| formula | space group | functional | volume per atom [Å³/atom] | experiment |
|---|---|---|---|---|
| IrAgCuGa | F4̄3m | DFT-r2SCAN | 14.1 | - |
| VGaCo₂ | P4/mmm | SevenNet-l3i5 (machine-learned potential) | 11.8 | VGaCo2 (Fm-3m): volume = 12.08 Å³/atom (diffraction) |
| Pb₂Sn₂SeTe₃ | R3m | r2SCAN+SOC | 32.6 | - |
| In₄NPAs₂ | I4̄ | DFT (LDA) | 23.2 | - |
| bismuth orthoniobate | C2 | PET-OMAD-S (machine-learned potential) | 15.4 | BiNbO4 (P-1): volume = 13.55 Å³/atom (diffraction) |
| barium diselenide | C2/c | DFT-PBEsol | 31.7 | volume = 33.10 Å³/atom (diffraction) |
| silicon monoselenide | Cmc2₁ | r2SCAN+D3(BJ) | 24.4 | - |
| HgTlCl | P4/nmm | DFT-HSE06 | 32.7 | - |